First-principles data

A two-dimensional crystal of FeCrO4 was studied in GGA-PBEsol, where its DOS near EF (about ±0.2 eV) equals 1.075 states/eV per atom, its spin polarization near EF equals -21.57 % and its maximum local spin moment equals 1.944 Bohr magnetons.

In the lab, unstrained PdH (Fm-3m) shows a volume of 8.12 Å³/atom (diffraction). Within WC, PdH (space group Fm-3m, No. 225) (+0.8% (001) biaxial strain) is found to have a volume of 8.5 A^3/atom.

CoAg (space group R-3m, No. 166) was studied in EAM (force field), where its relative energy vs. the Cmmm polymorph equals -58.77 meV/atom.

Within rSCAN, a two-dimensional crystal of PbI2 is found to have a lowest optical phonon frequency at Γ (imaginary shown as negative) of 53.75 cm⁻¹.

AlB2-type ScB2 was studied in r²SCAN, where its DOS near EF (about ±0.2 eV) equals 0.274 states/eV per atom and its mean carrier speed at the Fermi energy equals 6.368 10⁵ m/s.

Within GGA-PBEsol, rock-salt SnSe (space group Fm-3m) (+1.5% uniaxial strain along [001]) (remark: without LO-TO splitting) is found to have a maximum zone-center phonon frequency (no LO-TO splitting) of 37 cm⁻¹.

Within GGA-PBEsol, YSc2N3 (space group P4/mmm) (+1.5% biaxial strain in the (100) plane) is found to have an E_strain of 6.840 meV/atom and a mean in-plane stress (negative in compression) of 6.270 GPa.

LaNiAl2 (space group Cmmm, No. 65) (+0.75% (001) biaxial strain) was studied in GGA-PBEsol, where its maximum first-shell bond length around nickel equals 2.534 angstrom and its lattice strain perpendicular to the (001) planes equals -0.571 %.

Within GGA-PBE, MnAu2 (space group I4/mmm, No. 139) (remark: doubtful) is found to have a mean carrier speed at the Fermi energy of 7.847 10⁵ m/s.

Within GGA-PBEsol, Na2Cl3 (space group R-3c, No. 167) is found to have a DOS near EF (about ±0.2 eV) of 1.034 states/eV per atom.

Within r²SCAN, TaZrC (space group P3m1, No. 156) is found to have an E_f of -0.67 eV atom⁻¹.

CaTaNb2O6 (space group Amm2) was studied in LDA, where its calculated density equals 6.926 g cm⁻³, its average nearest-neighbor distance ⟨dNN⟩ equals 2.006 angstrom, its a-axis length equals 2.867 angstrom, its lattice parameter b equals 11.56 angstrom, its unit cell dimension c equals 7.274 angstrom and its avg. NN distance at the Ca site (10 neighbors) equals 2.592 angstrom.

Within GGA-PBE, ScTaO4 (space group P21) is found to have an average electron effective mass of 2.28 mₑ.

Within PBE+U, Tl2Ti3VO9 (space group C2/m) is found to have an E_f of -2.80 eV atom⁻¹.

GdScO3 (space group Pnma) was studied in GGA-PBE (remark: doubtful), where its average electron effective mass equals 4.27 mₑ.

Within PET-OMat-S+D3(BJ) (machine-learned potential), Al4TeSe2S (space group R3m, No. 160) is found to have a lowest optical phonon frequency at Γ (imaginary shown as negative) of 22.31 cm⁻¹.